Calculated properties

Q: What does r2SCAN+U give for Cu3In2CrO6 (space group No. 193)?
A: The frequency of the most intense IR-active mode is 441 cm-1, the integrated intensity of the strongest infrared band is 3205 km/mol per formula unit, the total integrated infrared absorption intensity per unit volume is 36.33 km/mol per Å³, the IR intensity ratio I_max/ΣI is 57 % and the maximum zone-center phonon frequency without the nonanalytic correction is 727 cm-1.

Task: estimate the r2SCAN+U result for ZnMn3O4 (space group No. 121).
Answer: frequency of the most intense IR-active mode 389 cm-1, integrated intensity of the strongest infrared band 2737 km/mol per formula unit, total integrated infrared absorption intensity per unit volume 39.54 km/mol per Å³, IR intensity ratio I_max/ΣI 67 % and maximum zone-center phonon frequency without the nonanalytic correction 520 cm-1

In the lab, Cu2O(SeO3) (P213) shows a highest zone-centre phonon of 831 cm⁻¹ (cubic P2_13, single crystal, 20 K, IR reflectance).
Task: estimate the r2SCAN+U result for cubic Cu2O(SeO3).
Answer: frequency of the most intense IR-active mode 699 cm-1, integrated intensity of the strongest infrared band 974 km/mol per formula unit, total integrated infrared absorption intensity per unit volume 36.77 km/mol per Å³, IR intensity ratio I_max/ΣI 30 % and maximum zone-center phonon frequency without the nonanalytic correction 816 cm-1

Task: estimate the r2SCAN+U result for Cu3TiO4 (space group No. 12).
Answer: frequency of the most intense IR-active mode 252 cm-1, integrated intensity of the strongest infrared band 2507 km/mol per formula unit, total integrated infrared absorption intensity per unit volume 73.07 km/mol per Å³, IR intensity ratio I_max/ΣI 36 % and maximum zone-center phonon frequency without the nonanalytic correction 731 cm-1